First-principles data

[PET-OMAD-S (machine-learned potential)] tetragonal PbSnHgS₃ (I4mm): mean atomic volume = 23.3 Å³ per atom
[PET-MAD-S 1.6 (machine-learned potential)] tetragonal Cs₂CdPbBr₆ (P4/mmm), +3% (100) biaxial strain: mean atomic volume = 40.0 Å³ per atom
[rVV10] alpha-SnSe (Pnma): mean atomic volume = 28.9 Å³ per atom [measured: SnSe (Fm-3m): volume 27.27 Å³/atom (diffraction)]
[SevenNet-0 (machine-learned potential)] rhombohedral NbZrCN (R3m): ΔH_f = -1.06 eV per atom
[GGA-PBE] CaPd2P2 (I4/mmm): c-axis resistivity scaling figure of merit (ρ_0λ) = 9.714 10⁻¹⁶ Ω m²
[GGA-PBEsol] trigonal SnSi₂CGe₂ (P3m1), -1% uniaxial deformation along [0001]: mean atomic volume = 19.4 Å³ per atom
[PBE+D3(BJ)] monoclinic VPtS₄ (P2/m), at 0.5 GPa: mean atomic volume = 17.2 Å³ per atom
[GGA-PBE] Ta2MoC3 (I4/mmm), -3% uniaxial strain along [100]: mean atomic volume = 10.8 Å³ per atom
[PET-OMat-S (machine-learned potential)] tetragonal SrVAs₂ (I4/mmm): Voigt–Reuss–Hill shear modulus = 35.50 GPa, E_Hill = 89.98 GPa, elastic stiffness coefficient c11 = 109.6 GPa, elastic stiffness coefficient c12 = 44.94 GPa, elastic stiffness coefficient c13 = 42.39 GPa, elastic stiffness coefficient c33 = 102.1 GPa
[MACE-MPA-0 (machine-learned potential)] tetragonal Ba₂HfSi₂O₈ (P4bm): mean atomic volume = 15.8 Å³ per atom
[GGA-PBE] trigonal BaSr₂MgSn₂O₈ (P-3m1): ΔH_f = -2.20 eV per atom
[GGA-PBEsol] rhombohedral MgCdSn₂O₆ (R3): harmonic average of the effective mass of holes over crystal directions = 2.188 m_e, Voigt–Reuss–Hill shear modulus = 61.07 GPa, E_Hill = 160.6 GPa, elastic stiffness coefficient c11 = 276.9 GPa, elastic stiffness coefficient c12 = 133.3 GPa
[GGA-PBEsol] rhombohedral Li₂IrReO₆ (R3), -1% (0001) biaxial strain: ε_⊥ (normal to the (0001) plane) = 1.121 %
[GGA-PBEsol] orthorhombic SnGe₂N₄ (Imma) (remark: without LO-TO splitting): top zone-centre optical mode = 776 cm⁻¹
[SevenNet-l3i5 (machine-learned potential)] CaCu5-type NdPt₅, -1% uniaxial deformation along [0001]: mean atomic volume = 18.8 Å³ per atom [measured: unstrained NdPt5 (P6/mmm): volume 18.12 Å³/atom (diffraction)]
[CHGNet 0.3.0 (machine-learned potential)] AlZn (Pmma): min. optical phonon freq. at Γ (imag. as negative) = 39.79 cm⁻¹